First-principles data

## rocksalt gallium(III) nitride (Fm$\bar{3}$m), -2% uniaxial strain parallel to [001]
DFT (PBEsol) results
V/N: 9.3 Å³/atom
experiment: unstrained GaN (P63mc): volume 11.52 Å³/atom (diffraction)

## ZrHfTiO (Immm)
r2SCAN meta-GGA results
V/N: 16.0 Å³/atom

## AlAsSnSe (P3m1)
rVV10 results
remark: without LO-TO splitting
highest phonon wavenumber at q = 0 (without LO–TO splitting): 338 cm^-1

## CrMn$_{2}$Ni (Fm$\bar{3}$m), (001)-plane biaxial strain: +3.6%
r2SCAN meta-GGA results
V/N: 14.1 Å³/atom